crystal	symmetry	system	functional	remark	volume per atom [Å^3/atom]	measured
Ga₅AlAs₅Bi	P3m1	-	GFN1-xTB (tight binding)	-	25.7	-
TaPb₂AlO₆	Fm-3m	-	DFT-r2SCAN	-	12.1	-
Cu3Au-type Cu₃Pd	-	initially P4/mmm, polymorph 2	MEAM (force field)	-	12.0	volume = 12.56 Å³/atom (diffraction)
Ti2MoFe	P2/m	-	MACE-MPA-0 (machine-learned potential)	-	14.8	-
Sc2ZrAs2Se2	Pmmm	-1% biaxial strain in the (001) plane	PET-OMAD-S (machine-learned potential)	-	21.5	-
Re₂MoO₉	P4/mmm	+2% (100) biaxial strain	MACE-MPA-0 (machine-learned potential)	-	14.4	-
GaLiC	P6₃/mmc	-	MS2	-	12.5	-
GaInNAs	R3m	-1% (11-20) biaxial strain	DFT-PBEsol	-	18.6	-
CdCl₂	P-4m2	-	DFT (LDA)	doubtful: it relaxed to a cell whose proportions differ from the given one's by over 8%	24.4	CdCl2 (R-3m): volume = 24.94 Å³/atom (diffraction)
CSi5	Cmc21	-	GFN1-xTB (tight binding)	-	19.4	-
TaNbP2	Imm2	-	PET-OMAD-S (machine-learned potential)	-	15.5	-
hexagonal CdTe	-	-	DFT-r2SCAN	-	35.3	CdTe (F-43m): volume = 34.01 Å³/atom (diffraction)